{"formula": "trigonal NiAl2", "sg": "P-3m1", "xc": "rVV10", "electronic DOS in a window of about ±0.2 eV centered on the Fermi energy [states/eV per atom]": 0.424, "mean Fermi speed [10⁵ m/s]": 5.731}
{"formula": "VZrS2Se2", "sg": "P3m1", "xc": "GGA-PBE", "electronic DOS in a window of about ±0.2 eV centered on the Fermi energy [states/eV per atom]": 0.358, "DOS spin polarization near EF [%]": 64.42, "maximum spin magnetic moment on a single atom [Bohr magnetons]": 1.469}
{"formula": "trigonal TiMoC", "sg": "P3m1", "case": "ε_biax = -1.2% in the (10-10) plane", "xc": "GGA-PBE", "electronic DOS in a window of about ±0.2 eV centered on the Fermi energy [states/eV per atom]": 0.611, "mean Fermi speed [10⁵ m/s]": 2.178, "strain energy [meV per atom]": 3.987, "half-trace of the in-plane stress tensor (compression negative) [GPa]": -4.235}
{"formula": "IrNi2Si6", "sg": "Immm", "case": "on the lattice of CoNi2Si6", "xc": "GGA-PBEsol", "electronic DOS in a window of about ±0.2 eV centered on the Fermi energy [states/eV per atom]": 0.146}
{"formula": "orthorhombic Zn3CSe", "sg": "Pmmm", "xc": "GGA-PBEsol", "electronic DOS in a window of about ±0.2 eV centered on the Fermi energy [states/eV per atom]": 0.148}
{"formula": "orthorhombic ordered Sn0.5Ge0.5", "sg": "Imm2", "xc": "GGA-PBE", "electronic DOS in a window of about ±0.2 eV centered on the Fermi energy [states/eV per atom]": 0.087}
{"formula": "hexagonal FeTaP2I2", "sg": "P-6m2", "xc": "vdW-DF-cx", "electronic DOS in a window of about ±0.2 eV centered on the Fermi energy [states/eV per atom]": 0.620, "DOS spin polarization near EF [%]": -30.88, "maximum spin magnetic moment on a single atom [Bohr magnetons]": 1.218}
{"formula": "orthorhombic PbSi3C2Ge2", "sg": "Cmm2", "case": "at a pressure of 5 GPa", "xc": "GGA-PBEsol", "electronic DOS in a window of about ±0.2 eV centered on the Fermi energy [states/eV per atom]": 0.259}
{"formula": "orthorhombic Co2Cu2Al", "sg": "Imm2", "xc": "optB88-vdW", "electronic DOS in a window of about ±0.2 eV centered on the Fermi energy [states/eV per atom]": 0.664, "DOS spin polarization near EF [%]": -37.68, "maximum spin magnetic moment on a single atom [Bohr magnetons]": 1.424}
{"formula": "MgAuGa", "sg": "P-62m", "xc": "GGA-PBEsol", "electronic DOS in a window of about ±0.2 eV centered on the Fermi energy [states/eV per atom]": 0.273}
{"formula": "B2 FeAl", "xc": "GGA-PBEsol", "electronic DOS in a window of about ±0.2 eV centered on the Fermi energy [states/eV per atom]": 1.071, "mean Fermi speed [10⁵ m/s]": 3.213, "DOS spin polarization near EF [%]": -72.64, "maximum spin magnetic moment on a single atom [Bohr magnetons]": 0.734, "experimental value": "ordered moment = 0 μB (for Fe)"}
{"formula": "TiMoSi4", "sg": "F222", "case": "-1% uniaxial strain along [100]", "xc": "GGA-PBEsol", "electronic DOS in a window of about ±0.2 eV centered on the Fermi energy [states/eV per atom]": 0.353, "strain energy [meV per atom]": 1.795, "uniaxial stress (tension positive) [GPa]": -4.044}